When AlIn3N4 in P-43m ((001) plane strained biaxially by -1%) is calculated with PBE0, the calculated minimum direct band gap is 2.222 eV. We ran rev-vdW-DF2 on Au2SiSb in R3m (in the Au2GaSb lattice) and found that its density of states within about 0.2 eV of the Fermi energy is 0.475 states/eV per atom and its average vF is 8.430 10⁵ m/s. We ran r²SCAN on MgZnY4O8 in F-43m and found that its relative permittivity εr (electronic contribution, averaged over directions) is 3.666, its polarization-averaged long-wavelength refractive index is 1.915 and its signed birefringence (nε − nω) is 0.000. When Sn2TiHfC4 in P3m1 is calculated with AM05, the calculated minimum direct band gap is 1.172 eV. When PdV5 in Cmmm is calculated with HSE, the calculated bandgap energy is 0.00 eV. We ran GGA-PBEsol on Nb3Hf4 in I4/mmm (remark: without LO-TO splitting) and found that its highest Γ-point phonon frequency is 173 cm⁻¹. We ran PBEsol+DMFT on AlIn2PdPt2Ti3 in Amm2 and found that its largest paramagnetic-state d-shell local moment at long times is 0.345 μ_B, its max. instantaneous d moment is 1.648 μ_B and its ratio of the quasiparticle effective mass to the band mass is 1.363. We ran HSE on Al4N2PSb in Pm and found that its calculated bandgap energy is 0.00 eV. When Mg2Cd2S3Se in Pmm2 is calculated with sX-LDA, the calculated minimum direct band gap is 2.320 eV. We ran vdW-DF2 on Lu2Te3 in P2_1/m and found that its calculated bandgap energy is 1.05 eV. We ran r²SCAN on Cu3AsS4 in P-43m (+1% uniaxial strain parallel to [110]) (remark: without LO-TO splitting) and found that its highest Γ-point phonon frequency is 324 cm⁻¹. Experimentally, unstrained HgO (Imm2) has a volume of 16.13 Å³/atom (diffraction). We ran BLYP+D3 on hexagonal HgO ((11-20) plane strained biaxially by +3%) and found that its volume is 17.0 Å³/atom.